Compound & Symmetry & Case & Method & Remark & Result & expt. \\
\hline
WTiSiGe3 & C2 & (100) surface, 8.4 Å film & r²SCAN+SOC & doubtful: it includes the strain energy of another functional's geometry & γ$_{surf}$ 1.39 J/m2 & - \\
IrNiRu$_{2}$Cu$_{2}$ & #12 & - & DFT (PBEsol) & - & average distance from Ni to its 12 nearest neighbors 2.599 angstrom; average distance from Ru to its 12 nearest neighbors 2.604 angstrom & - \\
BaGaAl & P-6m2 & (11-20) surface, 17.7 Å film & hybrid DFT (HSE06) & doubtful: it includes the strain energy of another functional's geometry & γ$_{surf}$ 0.87 J/m2 & - \\
Bi2Sb2Ga2Te9 & C2/m & - & r²SCAN+rVV10 & - & mean atomic volume 32.1 Å³ per atom & - \\
BeO & #176 & neutral beryllium self-interstitial, Be-rich limit, 36-atom supercell & mBEEF & - & defect formation energy 2.99 eV & - \\
Ca$_{4}$Mg$_{3}$CoS$_{8}$ & #42 & - & DFT (PBEsol) & - & calculated bandgap 0.42 eV & - \\
Hf2Al5Ga & C222 & - & hybrid DFT (HSE06) & - & DOS near E$_{F}$ (about ±0.4 eV) 0.254 states/eV per atom & - \\
CoSe2 & - & (100) film, about 9 Å thick & DFT (PBEsol) & - & E$_{vac}$ − E$_{F}$ 5.13 eV & - \\
SbSeCl & #166 & sheet, N = 5 layers & rVV10 & - & calculated minimum vertical band gap 0.678 eV & - \\
Ti5Pd & P4/mmm & neutral Ti interstitial, 24-atom cell, Ti-rich & PET-MAD-S 1.6 (machine-learned potential) & - & defect formation energy 2.80 eV & - \\
TiMo2Si2Ge4 & C2 & - & DFT (PBEsol) & - & mean atomic volume 14.5 Å³ per atom & - \\
IrCo$_{4}$Ag$_{3}$ & #156 & (11$\bar{2}$0) surface plane, 5.3 Å thick layer & DFT (PBEsol) & - & DOS near E$_{F}$ (about ±0.2 eV) 0.839 states/eV per atom; spin polarization near the Fermi level -41.74 %; largest on-site spin moment 1.880 μB & - \\
wurtzite HgTe & P63mc & - & DFT (PBEsol) & - & K$_{0}$ 41 GPa & HgTe (F-43m): bulk modulus 42.3 GPa \\
FrAgF$_{5}$ & #12 & - & PET-MAD-S 1.6 (machine-learned potential) & without LO-TO splitting & highest phonon wavenumber at q = 0 (without LO–TO splitting) 610 1/cm & - \\
UBi2O6 & P-3m1 & (11-20) surface, 5.8 Å film & DFT (PBEsol) & - & γ$_{surf}$ 0.62 J/m2 & - \\
MgIr$_{2}$ & #194 & (10$\bar{1}$0) surface plane, 4.5 Å thick layer & optPBE-vdW & - & DOS near E$_{F}$ (about ±0.2 eV) 0.764 states/eV per atom & - \\
Ba$_{3}$Sc$_{2}$NbO$_{9}$ & #164 & neutral barium vacancy defect (site 2 of 2), periodic cell with 30 atoms & BEEF-vdW & - & DOS near E$_{F}$ (about ±0.4 eV) 0.753 states/eV per atom & - \\
ordered In$_{1.5}$Ga$_{1.5}$S$_{4}$ & #44 & - & r²SCAN+SOC & - & DOS near E$_{F}$ (about ±0.4 eV) 0.271 states/eV per atom & - \\
ThAgAsO & P4/nmm & - & DFT (PBEsol) & - & calculated bandgap 0.00 eV & - \\
PbMgAsO$_{4}$F & #15 & - & hybrid DFT (HSE06) & - & average distance from F to its 2 nearest neighbors 1.921 angstrom & - \\
Al$_{3}$PAs$_{2}$ & #36 & (100) surface plane, 11.9 Å thick layer & TPSS & doubtful: it includes the strain energy of another functional's geometry & γ$_{surf}$ 0.69 J/m2 & - \\
HfZrTa$_{2}$Te$_{8}$ & #164 & iodine replacing tellurium (site 1 of 4), 1/24 substitution & rVV10 & - & DOS near E$_{F}$ (about ±0.4 eV) 0.511 states/eV per atom & - \\
ZnSe & #160 & (11$\bar{2}$0) surface plane, 6.0 Å thick layer & hybrid DFT (HSE06) & - & electron affinity χ 3.30 eV & ZnSe (F-43m): electron affinity 4.09 eV (300 K) \\
FrLiZnPo$_{2}$ & #119 & - & SG4 & - & harmonic average of the effective mass of holes over crystal directions 0.186 mₑ & - \\
ordered GaTe$_{0.5}$Se$_{0.5}$ & #186 & sheet, N = 3 layers & HLE16 & doubtful & ionisation energy 7.09 eV & - \\
Cr$_{2}$CoB$_{2}$ & #127 & (101) surface plane, 7.8 Å thick layer & hybrid DFT (HSE06) & - & net magnetic moment μ 1.20 μ_B/atom & - \\
Sr$_{2}$Sc$_{4}$S$_{5}$O$_{3}$ & #38 & - & DFT (PBEsol) & - & formation energy -2.45 eV/atom & - \\
SnZrBr$_{6}$ & #12 & sheet, N = 2 layers & HISS+SOC & - & ionisation energy 7.05 eV & - \\
Sc$_{3}$As$_{2}$ & #62 & tin replacing arsenic (7-fold site), 1/16 substitution & DFT (r2SCAN) & - & a-axis lattice constant 7.160 angstrom; lattice constant b 3.897 angstrom; cell parameter along the c axis 14.86 angstrom; average distance from the impurity site to the 7 nearest atoms 2.863 angstrom; per-atom volume change ΔV/V$_{0}$ 1.356 % & - \\
Nb$_{3}$N & #62 & (001) surface plane, 8.1 Å thick layer & HISS+SOC & - & DOS near E$_{F}$ (about ±0.2 eV) 0.476 states/eV per atom & - \\
paramontroseite VO$_{2}$ & #62 & tin replacing vanadium, 1/8 substitution & WC & - & DOS near E$_{F}$ (about ±0.4 eV) 0.490 states/eV per atom; spin polarization near the Fermi level 95.59 %; total magnetic moment per cell 7 μB; largest on-site spin moment 1.107 μB & - \\
Zr5Cu2Al & I4/mmm & (100) surface, 4.3 Å film & PET-MAD-S 1.6 (machine-learned potential) & - & γ$_{surf}$ 1.62 J/m2 & - \\